When a sheet of As2S3 is calculated with r2SCAN (remark: doubtful: it includes the strain energy of another functional's geometry), the formation enthalpy is -0.15 eV per atom.

When L21 AuAgZn$_2$ is calculated with PBEsol, the computed band gap is 0.00 eV.

When SrPbHfTiO6 (I-4) is calculated with PBE (remark: doubtful), the electron effective mass m* is 0.91 m0.

When HfMn$_2$ (P6$_3$/mmc, hexagonal) is calculated with PBE (remark: doubtful: it includes the strain energy of another functional's geometry), the formation enthalpy is -0.27 eV per atom. As measured, HfMn2 (P63/mmc) has a formation enthalpy of -61 kJ/mol (give or take 0.021, by direct synthesis calorimetry).

When a (0001) slab of hexagonal WSi$_2$ (P6$_4$22, hexagonal) (d$_{slab}$ = 6.6 Å) is calculated with PBE, the γ$_{surf}$ is 1.99 J/m^2.

When a (110) slab of Ni (Fm$\bar{3}$m, cubic) (d$_{slab}$ = 3.7 Å) is calculated with PBE, the computed band gap is 0.00 eV. In experiments on bulk Ni (Fm-3m), the band gap is 0 eV (a metal, no gap).

We ran LDA on a neutral Cu vacancy (next to 9 Cu and 3 Pt) in PtCu$_4$ (R$\bar{3}$m, rhombohedral) (35-site supercell) and found that its density of states within about 0.4 eV of the Fermi energy is 0.337 states/eV per atom.

We ran PBEsol on a substitutional S impurity in Se (Pm$\bar{3}$m, cubic) (1 of 64 replaced) (remark: doubtful) and found that its ΔE$_{sub}$ is 0.43 eV.

When a sheet of SnGeSeTe (Pmc21) (4 layers) is calculated with HSE06@PBE, the computed minimum direct band gap is 1.171 eV.

We ran HSE06 on an atomically thin sheet of Sn$_3$S$_2$Se$_3$Te (remark: doubtful) and found that its ionization potential (IP) is 5.84 eV.

We ran WC on N incorporated on the O sublattice in quartz (SiO$_2$) (P3$_2$21, trigonal) (with 5.56% nitrogen) and found that its cell spin magnetic moment is 1 μ_B and its largest single-site spin moment (m$_{max}$) is 0.291 μ_B.

When Ge incorporated on the P sublattice (next to 3 Ba and 6 Li) in LiBaP (P31m, trigonal) (1 of 9 replaced) is calculated with PBE0 (remark: doubtful: the moment doesn't fit the electron count, so bands are partly filled on this k-mesh), the computed largest eigenvalue gap in the neighborhood of the Fermi level is 1.474 eV, the computed E$_{gap}$ (HOMO-LUMO) is 0.000 eV, the cell spin magnetic moment is 0.750 μ_B and the largest single-site spin moment (m$_{max}$) is 0.226 μ_B.

We ran PBE+D3 on a sheet of BiSbTe3 (P2/m) (2 layers) (remark: doubtful: it includes the strain energy of another functional's geometry) and found that its cleaving energy is 0.34 J/m^2.

We ran PW91 on a (11$\bar{2}$0) slab of SnSi$_5$ (P3m1, trigonal) (4.0 Å thick hydrogen-passivated film) and found that its ionization potential (IP) is 5.16 eV.

When a (10$\bar{1}$0) slab of w-InN (d$_{slab}$ = 12.3 Å) is calculated with LDA, the ionization potential (IP) is 5.46 eV.

When Si incorporated on the Al sublattice in In$_2$GaAlO$_6$ (P$\bar{6}$m2, hexagonal) (1 of 4 replaced) is calculated with PBEsol, the cell length a is 3.304 angstrom, the unit-cell parameter c is 11.99 angstrom, the mean dopant-site bond length (CN = 5) is 1.774 angstrom and the volume change per atom is 0.685 %.

When KNaLi$_6$Pb$_2$O$_8$ (P1, triclinic) is calculated with PBEsol, the computed largest eigenvalue gap in the neighborhood of the Fermi level is 1.845 eV and the computed E$_{gap}$ (HOMO-LUMO) is 1.570 eV.

When the (0001) surface of Mo3InTe3 (P63/m) (4.6 Å film) is calculated with PBE, the vacuum work function is 4.56 eV.

We ran PBE on a (100) slab of Ga$_2$PAs (C2/m, monoclinic) (d$_{slab}$ = 13.1 Å) and found that its ionization potential (IP) is 4.47 eV.

We ran RPBE on a (110) slab of WMo$_4$ (I4/m, tetragonal) (d$_{slab}$ = 9.9 Å) and found that its vacuum work function is 3.22 eV.

When a (11$\bar{2}$0) slab of PbSiGe$_2$ (P3m1, trigonal) (d$_{slab}$ = 6.3 Å) is calculated with r2SCAN, the electronic density of states at the Fermi level N(E$_F$) is 0.419 states/eV per atom.

When a (111) slab of YB$_6$ (Pm$\bar{3}$m, cubic) (d$_{slab}$ = 9.3 Å) is calculated with LDA, the density of states within about 0.2 eV of the Fermi energy is 0.079 states/eV per atom.

We ran PBE on Co$_5$NiP$_3$ (Amm2, orthorhombic) and found that its average distance between Co and its 4 nearest neighbours is 2.318 angstrom.

We ran PBE on a neutral C vacancy in anti-CdI2-type Ta$_2$C ((0001)-oriented, in-plane biaxial strain of -1.5%, supercell size 27 atoms) and found that its density of states within about 0.4 eV of the Fermi energy is 0.383 states/eV per atom.

We ran PBEsol on a (100) surface slab of MnFeB$_2$ (~7 Å thick, indexed on the ordered crystal's axes) and found that its density of states within about 0.2 eV of the Fermi energy is 0.496 states/eV per atom, its spin polarisation near the Fermi level is -55.37 % and its largest single-site spin moment (m$_{max}$) is 2.477 μ_B.

When Ag incorporated on the Pd sublattice in PdSeO$_4$ (C2/c, monoclinic) (with 16.7% silver) is calculated with PBEsol, the cell length a is 7.942 angstrom, the length of lattice vector b is 6.255 angstrom, the unit-cell parameter c is 7.739 angstrom, the mean dopant-site bond length (CN = 4) is 2.133 angstrom and the volume change per atom is 0.294 %.

We ran PBE on a (11$\bar{2}$0) slab of Hf$_4$Al$_2$CN (P$\bar{3}$m1, trigonal) (d$_{slab}$ = 6.4 Å) (remark: doubtful: it includes the strain energy of another functional's geometry) and found that its γ$_{surf}$ is 2.15 J/m^2.

When P substituting for Te (site 1 of 4) in TiPd2Te4Se2 (P3m1) (1 in 16) is calculated with PBE+D3(BJ), the density of states within about 0.4 eV of the Fermi energy is 0.464 states/eV per atom.

When Ga substituting for Si (site 1 of 2) in TaNbSi2C4 (P3m1) (1 in 8) is calculated with PBEsol, the density of states within about 0.4 eV of the Fermi energy is 0.335 states/eV per atom.

When a sheet of SnNb2S6 (C2/m) (1 layer) is calculated with LDA, the density of states within about 0.2 eV of the Fermi energy is 0.257 states/eV per atom.

We ran rev-vdW-DF2 on an atomically thin sheet of BN (Fmm2, orthorhombic) (2 layers thick) and found that its ionization potential (IP) is 5.92 eV.

When a (10$\bar{1}$0) slab of PdSe (P6$_3$/mmc, hexagonal) (d$_{slab}$ = 9.9 Å) is calculated with PBEsol, the mean NN distance is 2.577 angstrom, the film thickness (nucleus to nucleus) is 8.659 angstrom and the minimum interatomic distance is 2.568 angstrom.